Crystal & Symmetry & Case & Functional & Result & measured \\
\hline
Br3F & Cmc21 & - & DD-r²SCANH & theoretical min. direct gap 4.130 eV & - \\
YGaO3 & R3c & - & HSEsol & theoretical min. direct gap 5.928 eV; hole effective mass mh* harmonically averaged over directions 2.245 mₑ & - \\
rhombohedral Al₇NP₆ & R3m & on the lattice of Ga7NP6 & DFT (r2SCAN) & theoretical min. direct gap 1.216 eV & - \\
corundum-type gallium oxide & - & - & hybrid DFT (HSE06) & theoretical min. direct gap 4.854 eV; hole effective mass mh* harmonically averaged over directions 1.273 mₑ & smallest direct gap = 5.32 eV (corundum) \\
tetragonal Na₂CdSiSe₄ & I4̄2m & - & DD-r²SCANH & theoretical min. direct gap 3.180 eV; median of the optical transition energies 7.381 eV & - \\
trigonal PbCd₂SeTe₂ & P3m1 & - & hybrid DFT (HSE06) & theoretical min. direct gap 1.626 eV & - \\
monoclinic Sr₅CaO₆ & C2/m & -1% biaxial strain in the (010) plane & hybrid DFT (HSE06) & theoretical min. direct gap 4.912 eV; strain-induced change in total energy 2.274 meV/atom; average in-plane stress (σxx + σyy)/2 (tensile > 0) -2.032 GPa & - \\
Be4HgTe5 & I-4m2 & - & MGGAC & theoretical min. direct gap 2.422 eV & - \\
GeFBr & C2/m & - & TASK & theoretical min. direct gap 4.125 eV & - \\
monoclinic Ga₇P₂As₃Sb₂ & Cm & at 2 GPa & DFT-PBEsol & theoretical min. direct gap 0.262 eV & - \\
monoclinic Cd₂Zr₃O₈ & C2/m & - & DFT-PBEsol & theoretical min. direct gap 3.341 eV & - \\
orthorhombic digallium pentatelluride (Ga₂Te₅) & Cmc2₁ & - & GW (G0W0@r²SCAN) & theoretical min. direct gap 1.518 eV & Ga2Te5 (I4/m): smallest direct gap = 1.36 eV (film, optical absorption corrected for scattering) \\
monoclinic Cs₃Nb₂S₁₁ & C2/c & - & DFT (r2SCAN) & theoretical min. direct gap 1.781 eV & - \\
Sn5Se2I6 & C2/m & - & hybrid DFT (HSE06) & theoretical min. direct gap 1.881 eV & - \\
As2S3 & P21/m & - & DD-r²SCANH & theoretical min. direct gap 1.286 eV & As2S3 (phase not stated): smallest direct gap = 2.8 eV (single crystal, absorption) \\
triclinic C₃H₃N₇O₃ & P1̄ & - & rVV10 & theoretical min. direct gap 2.802 eV & - \\